{"compound": "VTa₉O₂₅", "space_group": "I4̄", "system": "Tm atom occupying a Ta lattice site (Tm_Ta), 8g (0.12, 0.68, 1.0), in the defect's most favourable growth limit", "method": "r2SCAN with HSE06 band edges", "formation energy with Fermi level at valence band top (charge +1) [eV]": 2.68, "formation energy with Fermi level at valence band top (charge -2) [eV]": 6.36}
{"compound": "CrMnZnS₄", "space_group": "Imma", "system": "(101) face, Zn-terminated, with 4 S beneath", "method": "r2SCAN", "work function [eV]": 6.3}
{"compound": "cubic Y₂O₃", "space_group": "Ia3̄", "system": "Al atom occupying an Y lattice site neighboring an Al atom occupying an Y lattice site (Al_Y–Al_Y)", "method": "r2SCAN", "transition level above valence band (+1/0) [eV]": 0.55, "transition level above valence band (0/-1) [eV]": 4.44}
{"compound": "Cu₂CdGeTeSe₃", "space_group": "I4̄2m", "system": "random-alloy phase", "method": "r2SCAN+rVV10", "volume [Å³ per atom]": 24}
{"compound": "Ga0.633Mn0.367Sb", "space_group": "F-43m", "system": "random alloy", "method": "r2SCAN+rVV10", "volume [Å³ per atom]": 29}
{"compound": "Sn₂Sc₆C", "space_group": "Fm3̄m", "system": "(110) face, terminated by a half-occupied layer of Sc, with Sc₂Sn₂C beneath", "method": "r2SCAN", "surface energy [J/m²]": 1.3}
{"compound": "Ag₂GeTe₂S", "space_group": "Cmc2₁", "system": "vacant S site (Va_S)", "method": "r2SCAN+rVV10 with HSE06 band edges", "remark": "further charges may be stable", "transition level above valence band (-1/-2) [eV]": 0.18, "transition level below conduction band (-1/-2) [eV]": 0.50}
{"compound": "Ru₃Zr₂Sb₂", "space_group": "R3m", "system": "(011̄5) face, Sb-terminated, with Ru beneath", "method": "r2SCAN", "work function [eV]": 4.2}
{"compound": "BaSi6N8", "space_group": "Imm2", "system": "interstitial H, in the growth that favours it most", "method": "r2SCAN with HSE06 band edges", "remark": "further charges may be stable", "formation energy with Fermi level at valence band top (charge +1) [eV]": -1.46, "formation energy with Fermi level at valence band top (charge -1) [eV]": 4.63}
{"compound": "WV₂O₈", "space_group": "Cm", "system": "interstitial H atom (Hᵢ)", "method": "HSE06", "remark": "further charges may be stable", "transition level above valence band (+1/0) [eV]": 2.30, "transition level below conduction band (+1/0) [eV]": 0.36}
{"compound": "AlB2-type GdB₂", "system": "(101̄0) face, Gd-terminated, with B beneath", "method": "r2SCAN", "work function [eV]": 2.9}
{"compound": "BaNpO₂(PO₄)·H₂O", "space_group": "P2₁/c", "system": "(011) face, terminated by H (out of OH), with O (out of OH), NpO₂ (out of NpO₂H), O, H (out of NpO₂H), H, H (out of OH), O (out of OH) and P beneath, from the bulk band edges", "method": "HSE06", "electron affinity [eV]": 2.1}
{"compound": "ordered Sb₂Se₁.₅S₁.₅", "space_group": "Pmc2₁", "system": "(001) face, S-terminated, with Sb beneath, from the bulk band edges", "method": "HSE06", "ionization potential [eV]": 5.8}
{"compound": "Be2Ge2As3P", "space_group": "C2", "system": "Ge vacancy, in the growth that favours it most", "method": "r2SCAN with HSE06 band edges", "remark": "further charges may be stable", "formation energy with Fermi level at valence band top (charge -4) [eV]": 7.81}
{"compound": "bixbyite In2O3", "space_group": "Ia-3", "system": "Mg on In's site next to Si on In's site", "method": "r2SCAN", "remark": "the host may rearrange around Mg_In–Si_In(+2)", "transition level above valence band (+2/+1) [eV]": -0.10}
{"compound": "IrBaGe₃", "space_group": "I4mm", "system": "(101) face, Ge-terminated, with Ge and Ir beneath", "method": "r2SCAN", "work function [eV]": 4.7}
{"compound": "γ-MoCuO₄", "system": "(010) face, O-terminated, with MoO, Cu, O, O and O beneath, from the bulk band edges", "method": "r2SCAN", "ionization potential [eV]": 7.1}
{"compound": "NiAl3", "space_group": "Pnma", "system": "(010) surface, ending in Al over NiAl", "method": "r2SCAN", "surface energy [J/m²]": 1.6}
{"compound": "B1 SrSe", "system": "(210) face, terminated by a half-occupied layer of SrSe, with SrSe beneath, from the bulk band edges", "method": "HSE06", "electron affinity [eV]": 2.0, "lab value": "SrSe (Fm-3m): electron affinity = 1.77 eV (temperature dependence of conductivity and thermionic emission)"}
{"compound": "YVO4", "space_group": "I41/amd", "system": "Y migration by the vacancy mechanism, charge: 3, path: the easiest", "method": "HSE06 on a learned potential's paths", "migration barrier [eV]": 2.40}
{"compound": "CdCN₂", "space_group": "R3̄m", "system": "(112̄0) face, CdCN₂-terminated, with CdCN₂ beneath", "method": "r2SCAN", "calculated gap at face [eV]": 2.56}
{"compound": "CsCl-type AuHo", "system": "(110) face, AuHo-terminated, with AuHo beneath", "method": "r2SCAN", "work function [eV]": 3.4}
{"compound": "InMg₂AgSe₄", "space_group": "I4̄2m", "system": "Sn atom occupying an In lattice site (Sn_In)", "method": "r2SCAN+rVV10 with HSE06 band edges", "remark": "further charges may be stable", "unpaired electrons (charge +1)": 0.00, "unpaired electrons (charge 0)": 1}
{"compound": "Ti5Si3C", "space_group": "P63/mcm", "system": "(10-10) surface, ending in Si over Ti", "method": "r2SCAN", "tensile surface stress averaged over directions [N/m]": 2.8}
{"compound": "Mo2C", "space_group": "P-31m", "system": "Mo migration by the vacancy mechanism, path: the easiest that leads in all three directions", "method": "r2SCAN on a learned potential's paths", "migration barrier in all three directions [eV]": 2.60}
{"compound": "6H-SiC", "space_group": "P6₃mc", "system": "P atom occupying a C lattice site (P_C), Wyckoff position 2b at (1/3, 2/3, 0.71), growth conditions that minimize the defect formation energy", "method": "r2SCAN with HSE06 band edges", "remark": "further charges may be stable", "formation energy with Fermi level at valence band top (charge +1) [eV]": -0.06, "formation energy with Fermi level at valence band top (charge 0) [eV]": 2.77}
{"compound": "MoSn₂O₆", "space_group": "P4₂/mnm", "system": "(101) face, O-terminated, with Sn, O, O and Mo beneath", "method": "r2SCAN+U", "surface energy [J/m²]": 1.2}
{"compound": "anti-K2NiF4-type Ba₄As₂O", "system": "(101) face, Ba-terminated, with As beneath, from the bulk band edges", "method": "HSE06", "electron affinity [eV]": 1.2}
{"compound": "Tm2Mn3Si5", "space_group": "P4/mnc", "system": "(100) surface, ending in Mn over Mn and Tm and, on the other side, ending in 3 Si over Tm", "method": "r2SCAN", "mean surface energy [J/m²]": 1.74, "mean tensile surface stress averaged over directions [N/m]": 0.4}
{"compound": "KHICl", "space_group": "Pm", "method": "r2SCAN+rVV10", "exfoliation energy [meV/Å²]": 9.9, "exfoliation energy [meV/atom]": 55, "exfoliation energy without relaxing the layer [meV/Å²]": 33.8, "layer step in vacuum level [eV]": 0.07}
{"compound": "Ga₂BaSe₄", "space_group": "Cccm", "system": "vacant Ga site (Va_Ga), in the growth environment that most promotes this defect", "method": "r2SCAN+rVV10 with HSE06 band edges", "formation energy with Fermi level at valence band top (charge +3) [eV]": 0.96, "formation energy with Fermi level at valence band top (charge +2) [eV]": 0.87, "formation energy with Fermi level at valence band top (charge +1) [eV]": 1.47, "formation energy with Fermi level at valence band top (charge 0) [eV]": 2.42, "formation energy with Fermi level at valence band top (charge -1) [eV]": 3.60, "formation energy with Fermi level at valence band top (charge -2) [eV]": 5.40}
{"compound": "BaCF", "space_group": "C2/m", "system": "(111) face, F-terminated, with Ba beneath", "method": "r2SCAN", "surface energy [J/m²]": 0.3}